First-principles data

Calculations on trigonal TiSi₇C₈ [P3m1] ((0001) in-plane biaxial strain of -1.5%) with PET-OMat-S (machine-learned potential) yield an E_strain of 8.120 meV/atom and an average in-plane normal stress (+ tensile, − compressive) of -8.225 GPa.
Calculations on trigonal GaAlN₂ [P3m1] ([11̄00] axis strained uniaxially by +3.6%) with SevenNet-0 (machine-learned potential) yield a cell volume per atom of 11.3 Å³ per atom.
Calculations on tetragonal HfZr₄O₁₀ [I4/m] ((100) in-plane biaxial strain of +1.5%) with SevenNet-l3i5 (machine-learned potential) yield an E_strain of 7.023 meV/atom and an average in-plane normal stress (+ tensile, − compressive) of 6.643 GPa.
Calculations on CdHgZnTe3 [Cm] with DFT-PBEsol yield a cell volume per atom of 32.1 Å³ per atom.
Calculations on cubic Cs₂KScI₆ [Fm3̄m] with DFT-PBE yield a cell volume per atom of 49.6 Å³ per atom.
Measurements on unstrained AlB2 (hexagonal AlB2-type, P6/mmm) find a highest zone-centre phonon of 980 cm⁻¹ (Raman scattering). Calculations on hexagonal AlB₂ [P6/mmm] ((0001) in-plane biaxial strain of -4.5%) with DFT-PBEsol (remark: without LO-TO splitting) yield a highest-frequency Γ mode without LO–TO splitting of 1171 cm^-1.
Calculations on rhombohedral Pb₂SSe [R3̄m] ((101̄0) in-plane biaxial strain of -1.2%) with DFT-PBE yield a cell volume per atom of 28.2 Å³ per atom.
Calculations on rhombohedral MgZnSn₂O₆ [R3] (under biaxial strain of +3% in the (112̄0) plane, other dimensions fixed) with HSE06@PBE yield a theoretical Eg^dir of 3.261 eV.
Calculations on monoclinic ZrNbO₄ [P2₁/m] with SCAN (remark: doubtful) yield a mean density of states in a window of roughly ±0.4 eV centred on EF of 0.541 states/eV per atom.
Measurements on NiAl (Pm-3m) find a bulk modulus of 166 GPa. With EAM (force field), we obtain for B2 NiAl [Pm-3m] a compression modulus of 100 GPa.
Measurements on unstrained ZnSe (F-43m) find a band gap of 2.58 eV (298 K, direct). Calculations on zinc blende ZnSe [F4̄3m] ((111) in-plane biaxial strain of +1%) with GW (G0W0@PBE) yield a theoretical Eg^dir of 1.970 eV.
With DFT-PBE, we obtain for monoclinic Te₂TiO₆ [P2₁/c] (remark: doubtful: it includes the strain energy of another functional's geometry) a formation energy of -1.69 eV per atom.
With SevenNet-0 (machine-learned potential), we obtain for orthorhombic Gd₂TiN₃ [Immm] (under biaxial strain of +2% in the (100) plane, other dimensions fixed) an E_strain of 12.39 meV/atom and an average in-plane normal stress (+ tensile, − compressive) of 7.047 GPa.
Calculations on cubic spinel Ge₃N₄ with DFT-PBE (remark: doubtful) yield a directionally averaged hole effective mass (harmonic mean) of 0.761 m0.
With DFT-PBEsol, we obtain for BaCl2 [P-62m] (-1.5% uniaxial strain along [11-20]) a directionally averaged hole effective mass (harmonic mean) of 1.085 m0, an E_strain of 0.805 meV/atom and a σ (uniaxial, tension positive) of -0.616 GPa.
Calculations on orthorhombic MnCoTe₂ [Pmma] ((001) in-plane biaxial strain of -2%) with DFT-PBEsol yield a magnetic moment of 0.55 μ_B/atom.
With SevenNet-0 (machine-learned potential), we obtain for trigonal ZnIn₆SiN₈ [P3m1] a compression modulus of 125 GPa.
Calculations on trigonal Mg₃Cd₃S₅Se [P3m1] with PET-OMat-S (machine-learned potential) yield a softest optical mode frequency at q = 0 (negative if unstable) of 26.69 cm^-1.
With DFT (LDA), we obtain for orthorhombic Cr₂OSCl₂ [Pmm2] a max. atomic spin moment ms of 3.205 μB.
Calculations on tetragonal CoNiSi₄ [I4₁/amd] ([110] axis strained uniaxially by +1.6%) with MACE-MPA-0 (machine-learned potential) yield an E_strain of 1.981 meV/atom and a σ (uniaxial, tension positive) of 3.013 GPa.
Calculations on rock salt GeS with MS2 yield a G_VRH of 51.64 GPa, an isotropic Young's modulus in the Voigt–Reuss–Hill (VRH) scheme of 124.5 GPa, a c11 of 191.8 GPa, a c12 of 9.73 GPa, a c44 of 34.66 GPa and a Hill-averaged Poisson ratio of 0.205.
Calculations on orthorhombic GeSi₂O₆ [C222] (uniaxial [001] strain of +1%, laterally clamped) with DFT-r2SCAN (remark: doubtful) yield a directionally averaged hole effective mass (harmonic mean) of 2.884 m0.
Calculations on SnGeO3 [R32] with PBE+D3 yield a theoretical Eg^dir of 0.653 eV.
With DFT-PBE, we obtain for orthorhombic PbSiO₄ [C222₁] (remark: doubtful) a directionally averaged hole effective mass (harmonic mean) of 3.709 m0.
With DFT-PBE, we obtain for C54 TiSi₂ [Fddd] (under biaxial strain of +3.6% in the (001) plane, other dimensions fixed) a mean density of states in a window of roughly ±0.2 eV centred on EF of 0.372 states/eV per atom, an E_strain of 34.55 meV/atom and an average in-plane normal stress (+ tensile, − compressive) of 9.783 GPa.
Calculations on monoclinic NbW₃S₇Se [Pm] ([100] axis strained uniaxially by +1%) with DFT-PBEsol yield a theoretical band gap of 0.00 eV.
Experiment gives unstrained La2O2S (P-3m1) a volume of 19.70 Å³/atom (diffraction). With DFT-PBE, we obtain for hexagonal La2O2S [P-3m1] (+2.4% biaxial strain in the (10-10) plane) a cell volume per atom of 20.7 Å³ per atom.
With DFT-PBEsol, we obtain for hexagonal Y₂ScAlO₆ [P6̄m2] (under 9 GPa pressure) an electron band mass of 0.84 m0.
With DFT-r2SCAN, we obtain for orthorhombic WMoO₆ [Imma] ((100) in-plane biaxial strain of -0.5%) an E_strain of 1.079 meV/atom and an average in-plane normal stress (+ tensile, − compressive) of -2.061 GPa.
Calculations on rhombohedral Li₄FeCo₃O₈ [R3̄m] with DFT (LDA) yield a magnetic moment of 0.06 μ_B/atom.
With DFT-r2SCAN, we obtain for hexagonal Sc₂GaAlO₆ [P6̄m2] ([11̄00] axis strained uniaxially by -0.75%) an electron band mass of 0.58 m0.
Calculations on monoclinic Ga₃Al₃N₅Sb [Cm] with PBE+D4 yield a cell volume per atom of 13.4 Å³ per atom.